Calculated properties

formula & symmetry & system & theory & volume [Å³ per atom] & experiment \\
\hline
germanium(IV) iodide & P-43m, #215 & - & rev-vdW-DF2 & 43.1 & GeI4 (Pa-3): volume 42.02 Å³/atom (diffraction) \\
Ni8CoFe2Mn & P4/mmm, #123 & -3% axial strain in the [001] direction & MEAM (force field) & 11.1 & - \\